## rutile SnO2 [P42/mnm], -2.25% biaxial strain in the (100) plane
GLLB-SC results
conduction-band effective mass: 0.27 m_e
measured: unstrained SnO2 (P42/mnm): electron mass 0.3 m_e (density-of-states)

## Na3ClI2 [No. 44]
r²SCAN results
remark: doubtful
hole effective mass (harmonic mean over directions): 1.969 m_e

## Sc5Ta4S [No. 139]
r²SCAN results
elastic stiffness constant C44: 54.12 GPa
VRH Poisson's ratio: 0.261
polycrystalline longitudinal elastic wave velocity v_l: 4.582 km/s
S-wave velocity of the polycrystalline material: 2.606 km/s
elastic Debye temperature θ_D: 312.7 K

## MnIr3O8 [No. 166], -1% [11-20] uniaxial strain
rev-vdW-DF2+SOC results
near-Fermi-level density of states (DOS, window half-width ≈ 0.4 eV): 0.582 states/eV per atom
highest spin moment of any atom: 2.808 μ_B
maximum absolute site-resolved orbital moment m_orb: 0.054 μ_B

## InSiGe2C3N [No. 6]
PBEsol results
lowest Γ-point phonon frequency excluding acoustic modes (imaginary reported as negative): 120.4 cm^-1
⟨ε_∞⟩: 7.745
long-wavelength index of refraction (isotropic average): 2.783

## RuCo4Al5 [No. 123]
HSE06 results
elastic stiffness constant C33: 393.9 GPa
elastic stiffness constant C44: 152.8 GPa
VRH Poisson's ratio: 0.206
polycrystalline longitudinal elastic wave velocity v_l: 7.709 km/s
S-wave velocity of the polycrystalline material: 4.688 km/s
elastic Debye temperature θ_D: 681.7 K

## MoMnIr2 [No. 123]
PBEsol+DMFT results
largest paramagnetic-state d-shell local moment at long times: 1.149 μ_B
largest equal-time local magnetic moment of any d shell: 2.313 μ_B
mass enhancement m*/m: 2.038

## C26H12F2N2O4 [No. 14]
rVV10 results
remark: doubtful: the cell isn't fully relaxed
volume: 10.1 Å³ per atom
measured: volume 10.64 Å³/atom (295 K, diffraction)